crystal & symmetry & system & expt. & functional & remark & result \\
\hline
SnNbF6 & #12 & - & - & HSE06+D3 & - & average volume per atom 13.2 Å³/atom \\
Y2Sc3Ni3 & #57 & - & - & r²SCAN & the magnetic order is undecided & highest magnetic moment on any atom 0.07 μB; magnetisation μ0M 0.05 T; magnitude of the spin polarisation of the Fermi-level density of states 0.00 %; energy gain of the FM state over the most stable alternative spin configuration 1 meV per magnetic atom \\
LaThCo4B4 & #123 & - & - & r²SCAN & - & modulus of rigidity 98 GPa; Young's modulus of elasticity 244 GPa \\
CaNiMoO4(O2) & P-1 & - & - & r²SCAN+U & - & average volume per atom 12.0 Å³/atom \\
Ag4O(NO3)2 & #118 & - & - & r²SCAN & - & high-frequency dielectric constant ε∞ (r2SCAN) 3.45 \\
TaSe & R-3m & - & - & vdW-DF-cx & - & D_calc 10.54 g/cm3; DOS at EF 0.40 per eV per atom \\
SrMo6Se5S & #6 & - & - & HSE06 & - & theoretical electronic band gap 0.08 eV \\
ZnCr2TiN2 & #194 & - & - & r²SCAN & - & modulus of rigidity 119 GPa; Young's modulus of elasticity 287 GPa \\
Mn6CuGaN2 & #38 & - & - & r²SCAN & - & D_calc 6.72 g/cm3; formation energy with respect to competing phases 41 meV per atom; cohesive energy (E_coh) 3.91 eV/atom; DOS at EF 0.47 per eV per atom \\
Tb3FeNi2C3 & #66 & - & - & r²SCAN & 4f moments left out & highest magnetic moment on any atom 1.74 μB; magnetisation μ0M 0.00 T; magnitude of the spin polarisation of the Fermi-level density of states 0.00 %; energy gain of the FM state over the most stable alternative spin configuration -33.3 meV per magnetic atom \\
Mn3Ir7Al6 & #99 & - & - & r²SCAN & - & D_calc 12.75 g/cm3; formation energy with respect to competing phases 24 meV per atom; cohesive energy (E_coh) 5.91 eV/atom; DOS at EF 0.21 per eV per atom \\
BaSrIn2Se5 & #14 & - & - & r²SCAN & - & magnetization M 0.00 μ_B/atom \\
Na2NiScO4 & #2 & double counting: following, bands: r2scan, kelvin: 600 & - & r²SCAN+DMFT at 600 K, paramagnetic & - & maximum persistent local magnetic moment along one axis in the paramagnetic state (DMFT) 1.00 μB; largest instantaneous local magnetic moment along one axis from DMFT 1.33 μB \\
Th2HfTaSb2 & P-4m2 & - & - & r²SCAN & - & D_calc 11.39 g/cm3; formation energy with respect to competing phases 175 meV per atom; cohesive energy (E_coh) 5.78 eV/atom; DOS at EF 0.69 per eV per atom \\
Ga2O3 & I4/m & no spin & Ga2O3 (C2/m): cohesive energy = 4.94 eV per atom (heats of formation); Ga2O3 (alpha, R-3c): density = 6.44 g/cm³ & r²SCAN & - & D_calc 5.47 g/cm3; cohesive energy (E_coh) 4.86 eV/atom \\
CaNi2Si2 & #139 & (102) facet, no spin & - & r²SCAN & - & vacuum work function 3.48 eV \\
Ga2TeF4 & P21/m & - & - & r²SCAN+rVV10 & - & theoretical electronic band gap 2.25 eV \\
AlMo2N5 & P-3 & - & - & r²SCAN & - & ΔHf -0.69 eV/atom \\
spinel LiCr2O4 & - & - & - & r²SCAN+U & - & highest magnetic moment on any atom 2.18 μB; magnetisation μ0M 0.84 T; magnitude of the spin polarisation of the Fermi-level density of states 100 %; energy gain of the FM state over the most stable alternative spin configuration 7 meV per magnetic atom \\
MgRu & P63/mmc & - & - & r²SCAN & - & ΔHf 0.17 eV/atom \\
MnPdSb6 & #12 & - & - & r²SCAN+rVV10 & - & bulk modulus 54 GPa \\
BiMoSbSe5 & #2 & - & - & r²SCAN+rVV10 & - & magnetization M 0.00 μ_B/atom \\
FeScSe3 & #187 & - & - & r²SCAN+rVV10 & - & D_calc 4.88 g/cm3; formation energy with respect to competing phases 202 meV per atom; cohesive energy (E_coh) 4.42 eV/atom; DOS at EF 0.24 per eV per atom \\
SrScAlTiO6 & R3 & - & - & r²SCAN & - & magnetization M 0.00 μ_B/atom \\
TiTa2V2C4As & #194 & - & - & PBEsol & - & magnetization M 0.00 μ_B/atom \\
V3As2Se3 & #8 & - & - & r²SCAN+rVV10 & - & highest magnetic moment on any atom 1.93 μB; magnetisation μ0M 0.00 T; magnitude of the spin polarisation of the Fermi-level density of states 0.00 % \\
CoSO4 & Cmcm & - & - & r²SCAN+U & - & modulus of rigidity 44 GPa; Young's modulus of elasticity 111 GPa \\
Ta2MoO7 & #8 & - & - & r²SCAN+U+rVV10 & - & ΔHf -2.75 eV/atom \\
kagome-staircase Ni3V2O8 & - & - & bulk modulus = 139 GPa (orthorhombic kagome staircase, 300 K, high-pressure synchrotron powder XRD) & r²SCAN+U & - & bulk modulus 142 GPa \\
Pt2Se & P21/m & - & - & r²SCAN+rVV10 & - & D_calc 14.22 g/cm3; formation energy with respect to competing phases 91 meV per atom; cohesive energy (E_coh) 5.16 eV/atom; DOS at EF 0.88 per eV per atom \\
BaVO3 & P63/mmc & - & - & r²SCAN & - & average volume per atom 13.2 Å³/atom \\
VAsO5 & #1 & - & - & r²SCAN & - & ΔHf -1.57 eV/atom \\